Q: What does GGA-PBEsol give for RuNb in R-3m?
A: The volume is 15.4 Å³ per atom.
When RuNb (P4/mmm) is measured, the volume is 15.88 Å³/atom (diffraction).

Task: estimate the GGA-PBEsol result for B2 RuSc.
Answer: DOS near EF (about ±0.2 eV) 0.903 states/eV per atom and mean magnitude of the group velocity on the Fermi surface 5.296 10⁵ m/s

Task: estimate the optB86b-vdW result for ZrTi in P-3m1.
Answer: volume 19.9 Å³ per atom

Task: estimate the GGA-PBE result for Al2In4P3As3 in P3m1 (remark: without LO-TO splitting).
Answer: highest-frequency Γ mode without LO–TO splitting 414 1/cm